{"compound": "LaScO3", "space_group": "P3m1", "method": "DFT (PBE)", "remark": "doubtful: the cell is unstable against strain in DFT", "C11 [GPa]": 181.8, "C12 [GPa]": 135.1, "C13 [GPa]": 63.68, "C33 [GPa]": 110.5, "C44 [GPa]": 54.19}
{"compound": "Ta3SiGe4", "space_group": "P-43m", "method": "r2SCAN meta-GGA", "lowest optical phonon frequency at Γ (imaginary shown as negative) [cm-1]": -25.71}
{"compound": "ilmenite silver bismuthate", "system": "(0001)-plane biaxial strain: -1.6%", "method": "PET-OMAD-S (machine-learned potential)", "V/N [Å³/atom]": 14, "lab value": "unstrained AgBiO3 (R-3): volume 14.81 Å³/atom (diffraction)"}
{"compound": "In3AlAs4", "space_group": "R3m", "method": "PET-MAD-S 1.6 (machine-learned potential)", "V/N [Å³/atom]": 27}